Computed values

DFT-r2SCAN run on PdNiNb6 (I4/mmm, #139) finished: cell volume per atom = 16.8 Å³/atom
DFT-r2SCAN run on Cu3Pt (I4/mmm, #139) finished: cell volume per atom = 12.5 Å³/atom
DFT-r2SCAN run on AlPtTeO6 (P4_2nm, #102) finished: cell volume per atom = 10.9 Å³/atom
r2SCAN+rVV10 run on In2Se (I4_1/amd, #141) finished: cell volume per atom = 24.7 Å³/atom
r2SCAN+rVV10 run on Sr3Ba3As2P4 (P-62m, #189) finished: cell volume per atom = 31.8 Å³/atom
DFT-r2SCAN run on B20 MnSi finished: cell volume per atom = 11.8 Å³/atom [experimental value: volume = 11.82 Å³/atom (diffraction)]
r2SCAN+rVV10 run on C4H14F2N2O10P2U2 (P-1, #2) finished: cell volume per atom = 10.1 Å³/atom
DFT-r2SCAN run on Al4Ga3CuLa2 (P-4m2, #115) finished: cell volume per atom = 19.9 Å³/atom
r2SCAN+U run on NpTl2LiCl6 (P2_1/c, #14) finished: cell volume per atom = 28.2 Å³/atom
DFT-r2SCAN run on PtNiY (P-62m, #189) finished: cell volume per atom = 17.4 Å³/atom
DFT-r2SCAN run on Ga3Ba3Ge2 (Cmcm, #63) finished: cell volume per atom = 29.5 Å³/atom
DFT-r2SCAN run on Ni3Rh4Ir (C2/m) finished: cell volume per atom = 12.8 Å³/atom